We ran CAM-B3LYP on Cu2CdGeS2Se2 (space group Fmm2) (-3.6% biaxial strain in the (001) plane) and found that its cell volume per atom is 21 Å³/atom.
We ran r²SCAN on Rb2Ga2SiGe (space group P-6m2) (+1% biaxial strain in the (0001) plane) and found that its cell volume per atom is 30 Å³/atom.
When MgPb3S4 (space group C2/m) is calculated with r2SCAN+rVV10+SOC, the cell volume per atom is 24 Å³/atom.
Experiment gives GeO2 (P42/mnm) a volume of 9.26 Å³/atom (diffraction). When GeO2 (space group Pa-3) is calculated with PET-OMAD-S (machine-learned potential), the cell volume per atom is 9 Å³/atom.
We ran PET-OMAD-S (machine-learned potential) on rhombohedral Cd3S2Te (space group R3m, No. 160) and found that its cell volume per atom is 28 Å³/atom.
When trigonal Li6AsP (space group P-3m1, No. 164) (superlattice, 2/2 stacking) is calculated with PET-OMat-S (machine-learned potential), the cell volume per atom is 15 Å³/atom.
When orthorhombic LuLa3Se4F4 (space group Imm2, No. 44) is calculated with HSE, the cell volume per atom is 25 Å³/atom.
When rhombohedral NbSe2H (space group R3m, No. 160) is calculated with r2SCAN+D3(BJ), the cell volume per atom is 17 Å³/atom.
Experiment gives unstrained AlCu2Ti (Fm-3m) a volume of 13.66 Å³/atom (diffraction). When L21 AlCu2Ti (biaxial ε∥ = +1%, (110) plane) is calculated with PET-OMAD-S (machine-learned potential), the cell volume per atom is 13 Å³/atom.
When Zr4NiRu (space group I422) is calculated with mBEEF, the cell volume per atom is 19 Å³/atom.
When Ti2RhPtGa2 (space group P-6m2) (+1.6% biaxial strain in the (0001) plane) is calculated with GGA-PBEsol, the cell volume per atom is 15 Å³/atom.
When Ba2MgAgAu4Zn4 (space group C2/m) is calculated with HISS, the cell volume per atom is 23 Å³/atom.